Computed values

[LDA] quaternary Heusler MnCoNiSn: cell volume per atom = 13 Å^3/atom
[MACE-MPA-0 (machine-learned potential)] CoB [Pnma]: cell volume per atom = 8 Å^3/atom [measured: volume = 7.86 Å³/atom (diffraction)]
[LDA] CaZnOS [P63mc], -1.5% uniaxial strain along [11-20]: cell volume per atom = 16 Å^3/atom
[PET-OMAD-S (machine-learned potential)] GeSi3C3Sn [R3m]: cell volume per atom = 14 Å^3/atom
[r2SCAN] AlB2N3 [P6_3mc], under 12 GPa: cell volume per atom = 7 Å^3/atom
[r2SCAN] Ca2MgNAs [P4/mmm]: cell volume per atom = 19 Å^3/atom
[rSCAN] NaTe [C2/m] (remark: doubtful: the cell isn't fully relaxed): cell volume per atom = 31 Å^3/atom
[r2SCAN] SrLaRh2N2 [P-4m2]: cell volume per atom = 18 Å^3/atom
[r2SCAN] NaLuO2 [P63/mmc], at 4 GPa: cell volume per atom = 13 Å^3/atom
[PBEsol] Ga5AlP2As4 [R3], uniaxial strain ε = +1.2% along [1-100]: cell volume per atom = 22 Å^3/atom
[PET-OMAD-S (machine-learned potential)] Mg4S3Te [R3m]: cell volume per atom = 25 Å^3/atom
[PBEsol] rock-salt BaO [Fm-3m]: cell volume per atom = 21 Å^3/atom
[r2SCAN+rVV10] TaNiRhZn [I-4m2]: cell volume per atom = 14 Å^3/atom
[PET-OMat-S (machine-learned potential)] NiAs-type aluminum arsenide, uniaxial strain ε = +2% along [0001]: cell volume per atom = 19 Å^3/atom [measured: unstrained AlAs (F-43m): volume = 22.67 Å³/atom (diffraction)]
[PBEsol] La2RuC [Immm]: cell volume per atom = 26 Å^3/atom
[PET-OMAD-S (machine-learned potential)] Au3Sn [Pmmn]: cell volume per atom = 18 Å^3/atom